In experiments on CdSe (P63mc), the volume is 28.05 Å³/atom (diffraction). PET-OMat-S+D3(BJ) (machine-learned potential) gives zinc-blende cadmium selenide (F-43m) a volume of 28.7 Å³ per atom.

PBEsol predicts that Ca<sub>2</sub>Co<sub>4</sub>Ge<sub>4</sub>LuY (C2/m) has a volume of 17.8 Å³ per atom.

PBEsol gives CGeSi<sub>6</sub> (Amm2) a volume of 17.5 Å³ per atom.

PBEsol predicts that Sc<sub>6</sub>CuAuIn<sub>4</sub> intermetallic (I4/mmm) (biaxial ε<sub>∥</sub> = -1.5%, (001) plane) has a volume of 20.2 Å³ per atom.

PBEsol predicts that AlBP2 (P3m1) (-1% uniaxial strain along [11-20]) has a volume of 15.7 Å³ per atom.

r2SCAN gives GeO<sub>10</sub>Si<sub>3</sub>Sr<sub>2</sub> (P-1) a volume of 11.0 Å³ per atom.

optPBE-vdW predicts that lead niobium oxide (Pb<sub>2</sub>Nb<sub>2</sub>O<sub>7</sub>) (C2/m) (remark: doubtful: it relaxed to a cell whose proportions differ from the given one's by over 8%) has a volume of 16.7 Å³ per atom.

HSE06 predicts that Ti3NbAl2C2 (P3m1) has a volume of 13.8 Å³ per atom.

HSE06 predicts that francium sodium iodide (Fr<sub>2</sub>Na<sub>3</sub>I<sub>5</sub>) (C2/m) has a volume of 45.5 Å³ per atom.

r2SCAN+D3(BJ) gives BiSb3S4Te2 (Cm) (-1% uniaxial strain along [010]) a volume of 27.4 Å³ per atom.

TM gives Hf<sub>2</sub>TaMo<sub>3</sub> intermetallic (P4mm) a volume of 17.6 Å³ per atom.

r2SCAN gives sodium lithium telluride (Na<sub>3</sub>LiTe<sub>2</sub>) (P-4m2) a volume of 29.9 Å³ per atom.